{"formula": "Mn2FeZnC", "sg": "P4/mmm", "xc": "MACE-MPA-0 (machine-learned potential)", "elastic constant C44 [GPa]": 79.53, "Poisson's ratio (Hill average)": 0.265, "longitudinal speed of sound in a polycrystal [km/s]": 6.273, "transverse speed of sound in a polycrystal [km/s]": 3.548, "elastic Debye temperature [K]": 520.6}
{"formula": "ordered In0.5Ga0.5Te", "sg": "P-6m2", "xc": "DFT (LDA)", "volume [Å³ per atom]": 32}
{"formula": "AlBP2", "sg": "C2/m", "case": "at a pressure of 8 GPa", "xc": "LAK", "density of states within about 0.2 eV of the Fermi level [states/eV per atom]": 0.204}
{"formula": "lanthanum yttrium oxide (LaYO3)", "sg": "P3m1", "xc": "DFT-PBE", "computed smallest direct gap [eV]": 4.408}
{"formula": "Ba2OTe", "sg": "R-3m", "case": "-0.75% biaxial strain parallel to (11-20)", "xc": "DFT-PBE", "lowest optical phonon at the zone centre (negative if imaginary) [cm⁻¹]": -50.27}
{"formula": "ordered W0.5Mo0.5N", "sg": "P3m1", "case": "+1.5% strain applied along the [0001] axis", "xc": "DFT-PBEsol", "density of states within about 0.2 eV of the Fermi level [states/eV per atom]": 0.653, "energy relative to the unstrained cell [meV/atom]": 3.767, "uniaxial stress, positive in tension [GPa]": 7.134}
{"formula": "CoNiGe2", "sg": "Pmc21", "case": "-1% biaxial strain parallel to (100)", "xc": "DFT-r2SCAN", "density of states within about 0.2 eV of the Fermi level [states/eV per atom]": 0.242, "energy relative to the unstrained cell [meV/atom]": 1.647, "mean in-plane stress, positive in tension [GPa]": -2.320}
{"formula": "Sn2CGe", "sg": "P3m1", "xc": "MACE-MPA-0 (machine-learned potential)", "remark": "without LO-TO splitting", "highest zone-center phonon frequency [cm⁻¹]": 492}
{"formula": "α-bismuth ferrite", "case": "at a pressure of 4 GPa", "xc": "DFT-r2SCAN", "change in volume [%]": -3.176}
{"formula": "CrWN2", "sg": "R-3m", "xc": "DFT-PBEsol", "remark": "not the ground state", "density of states within about 0.2 eV of the Fermi level [states/eV per atom]": 0.543, "mean Fermi velocity [10⁵ m/s]": 4.415, "spin polarisation near the Fermi level [%]": 31.74, "largest spin moment on one atom [μB]": 2.561}
{"formula": "Ga4C", "sg": "P-43m", "case": "at a pressure of 8 GPa", "xc": "LDA+SOC", "density of states within about 0.2 eV of the Fermi level [states/eV per atom]": 0.302}
{"formula": "defect chalcopyrite CdGa2Te4", "sg": "I-4", "xc": "MACE-MPA-0 (machine-learned potential)", "volume [Å³ per atom]": 34, "experimental value": "volume 31.32 Å³/atom (diffraction)"}
{"formula": "trinickel aluminide (Ni3Al)", "sg": "Fm-3m", "case": "at a pressure of 3 GPa", "xc": "LAK", "density of states within about 0.2 eV of the Fermi level [states/eV per atom]": 0.711, "mean Fermi velocity [10⁵ m/s]": 3.043}
{"formula": "chromium vanadate (CrVO4)", "sg": "Cmmm", "xc": "DFT-PBEsol", "density of states within about 0.2 eV of the Fermi level [states/eV per atom]": 0.351, "spin polarisation near the Fermi level [%]": 92.18, "largest spin moment on one atom [μB]": 2.247, "experimental value": "CrVO4 (Cmcm): ordered moment 2.1 μB (for Cr, 4.2 K)"}
{"formula": "ordered Sc0.5Al0.5N", "sg": "C2/m", "xc": "PET-OMat-S+D3(BJ) (machine-learned potential)", "volume [Å³ per atom]": 11}
{"formula": "CuFeP", "sg": "P-62m", "xc": "DFT-PBE", "volume [Å³ per atom]": 12}
{"formula": "ordered Ta0.5Nb0.5C", "sg": "P-6m2", "xc": "DFT-PBE", "formation energy [eV per atom]": -0.5}
{"formula": "HfTlAlBi2", "sg": "P-4m2", "case": "-1.6% biaxial strain in the (100) plane", "xc": "DFT-PBEsol", "computed band gap [eV]": 0.0}
{"formula": "Pd6GeSi2", "sg": "P-6", "xc": "DFT-PBE", "remark": "doubtful: the k-mesh, or the interpolation on it, may be too coarse", "density of states within about 0.2 eV of the Fermi level [states/eV per atom]": 0.221}
{"formula": "Pb2HfZrO6", "sg": "P4/mmm", "case": "at a pressure of 12 GPa", "xc": "DFT (LDA)", "change in volume [%]": -5.501}
{"formula": "HfZrVN3", "sg": "Imm2", "case": "+1% biaxial strain parallel to (001)", "xc": "DFT-PBEsol", "lattice constant a [Å]": 3.148, "lattice constant b [Å]": 4.477, "lattice constant c [Å]": 9.245, "density [g/cm³]": 9.246, "mean distance to the nearest neighbour [Å]": 2.176, "shortest distance from N to its first shell of neighbours [Å]": 2.164}
{"formula": "Co2Ga2SiO8", "sg": "C2/m", "xc": "PBE+U", "largest spin moment on one atom [μB]": 0.000}
{"formula": "ordered Sn0.125Si0.875", "sg": "Pm", "case": "+0.75% biaxial strain parallel to (100)", "xc": "DFT-PBE", "remark": "without LO-TO splitting", "highest zone-center phonon frequency [cm⁻¹]": 482}
{"formula": "zinc blende Si0.5Ge0.5", "xc": "GFN1-xTB (tight binding)", "volume [Å³ per atom]": 23}
{"formula": "Co2NiSn2S2", "sg": "C2/m", "case": "-0.75% biaxial strain parallel to (001)", "xc": "DFT-PBE", "net magnetic moment [μB per atom]": 0.2}
{"formula": "aluminum niobate (AlNbO4)", "sg": "Cmmm", "case": "+1% strain applied along the [001] axis", "xc": "HSE06@PBE", "computed smallest direct gap [eV]": 3.508}
{"formula": "germania (GeO2)", "sg": "Pccn", "xc": "DFT-PBE", "computed smallest direct gap [eV]": 3.267, "experimental value": "GeO2 (rutile, P42/mnm): band gap 4.6 eV"}
{"formula": "GaAl2PAs2", "sg": "P3m1", "case": "+1% uniaxial strain along [0001], other dimensions held", "xc": "DFT-PBEsol", "lowest optical phonon at the zone centre (negative if imaginary) [cm⁻¹]": 62.21}
{"formula": "TiMoC", "sg": "R3m", "xc": "SevenNet-0 (machine-learned potential)", "lowest optical phonon at the zone centre (negative if imaginary) [cm⁻¹]": 204.6}
{"formula": "anatase titanium dioxide", "xc": "AM05", "computed band gap [eV]": 2.1, "experimental value": "band gap 3.23 eV (anatase)"}
{"formula": "alpha-lithium aluminum oxide", "xc": "GW (G0W0 from PBE)", "computed smallest direct gap [eV]": 9.363}
{"formula": "rhombohedral antimony triiodide", "sg": "R-3", "case": "+3% biaxial (0001) strain at constant perpendicular cell length", "xc": "PBE+D3", "energy relative to the unstrained cell [meV/atom]": 9.050, "mean in-plane stress, positive in tension [GPa]": 1.092}